Simulation summary

## hexagonal Zr3Ti3Ge2P [#189]
DFT-LDA results
DOS within ~0.2 eV of E_F: 0.376 states/eV per atom

## cubic intermetallic Cu3Cd [#221]
GGA-PBEsol results
DOS within ~0.2 eV of E_F: 0.288 states/eV per atom
polarization-averaged intraband plasma energy: 9.140 eV
directionally averaged resistivity–mean free path product: 7.121 10⁻¹⁶ Ω m²

## MgSc2SeS2Te [P1]
GGA-PBEsol results
V/N: 28.6 Å^3/atom

## La2PdIrAl4 [Amm2]
BEEF-vdW results
DOS within ~0.2 eV of E_F: 0.760 states/eV per atom

## monoclinic ordered MoTe0.5Se1.5 [#12]
MACE-MPA-0+D3(BJ) (machine-learned potential) results
V/N: 21.5 Å^3/atom

## monoclinic CsSiH2 [#5]
PET-OMAD-S (machine-learned potential) results
compression modulus: 9 GPa

## monoclinic PbGe5P6 [#8]
r²SCAN results
DOS within ~0.4 eV of E_F: 0.079 states/eV per atom

## tetragonal intermetallic TaIr2Cu [#139]
r²SCAN results
remark: without LO-TO splitting
highest optical phonon frequency at Γ: 204 cm⁻¹

## SrCuSb [P-6m2]
GGA-PBEsol results
directionally averaged resistivity–mean free path product: 46.67 10⁻¹⁶ Ω m²
basal-plane ρλ: 42.02 10⁻¹⁶ Ω m²
product of resistivity and electron mean free path along the c direction: 59.96 10⁻¹⁶ Ω m²
polycrystalline Poisson's ratio ν (Hill average): 0.246
polycrystalline longitudinal elastic wave velocity v_l: 4.102 km/s
polycrystalline transverse sound velocity: 2.381 km/s
measured: SrCuSb (P63/mmc): longitudinal speed of sound = 4.237 km/s (polycrystal, 295 K, ultrasonic pulse), transverse speed of sound = 2.5 km/s (polycrystal, 295 K, ultrasonic pulse)

## orthorhombic Ba2Sb2O7 [#74], keeping the Sr2Sb2O7 lattice
DD-RSH-CAM results
calculated lowest direct band-gap energy E_dir: 5.413 eV

## monoclinic intermetallic AuPdIn [#12]
r²SCAN results
DOS within ~0.2 eV of E_F: 0.354 states/eV per atom
polarization-averaged intraband plasma energy: 7.458 eV
directionally averaged resistivity–mean free path product: 9.284 10⁻¹⁶ Ω m²

## hexagonal titanium platinum silicide (TiPt6Si4) [#187]
optB88-vdW results
heat of formation: -0.61 eV/atom

## HfPtSe3Te [P3m1], +0.75% biaxial strain in the (0001) plane
r2SCAN+D3(BJ) results
strain energy: 1.314 meV per atom
direction-averaged in-plane stress σ_ip (positive for tension): 1.102 GPa

## tetragonal intermetallic Hf4IrAu [#123], ε_[001] = +1%, uniaxial
GGA-PBEsol results
V/N: 19.1 Å^3/atom

## rhombohedral intermetallic MgY4Zn2Al [#166]
DFT-LDA results
remark: doubtful: it includes the strain energy of another functional's geometry
heat of formation: -0.28 eV/atom

## rhombohedral KLaSTe [#160]
PET-MAD-S 1.6 (machine-learned potential) results
lowest q = 0 optical phonon frequency ν_opt (minus sign if imaginary): 90.09 cm⁻¹
directionally averaged lattice thermal conductivity κ_L at 300 K: 2.211 W/m·K
lattice thermal conductivity perpendicular to the c axis at 300 K: 2.717 W/m·K
c-axis lattice thermal conductivity at 300 K: 1.199 W/m·K
average κ_L at 300 K (isotopically pure): 2.235 W/m·K

## tetragonal Hf3VCN2 [#107]
GGA-PBEsol results
remark: without LO-TO splitting
highest optical phonon frequency at Γ: 666 cm⁻¹

## tetragonal ordered In0.4Al0.6P [#119]
HSE results
calculated bandgap: 2.06 eV

## La2Al2SeS3 [Pm]
mBJ results
remark: doubtful
m_h* (harmonic average over directions): 1.064 m_0

## La4Zn4AsP3 [Imm2]
DFT-LDA results
DOS within ~0.4 eV of E_F: 0.413 states/eV per atom

## orthorhombic intermetallic TaPt2Cu [#47]
HSE results
heat of formation: -0.62 eV/atom

## tetragonal cesium calcium chloride (Cs2CaCl4) [#139]
HSE results
V/N: 36.4 Å^3/atom

## monoclinic ordered Ba1.5Sr0.5SiS4 [#5]
GGA-PBEsol results
electron effective mass: 0.92 m_0

## tetragonal sodium silver aluminum sulfide (NaAgAl2S4) [#82], biaxial ε_∥ = +1%, (001) plane
GGA-PBEsol results
V/N: 21.6 Å^3/atom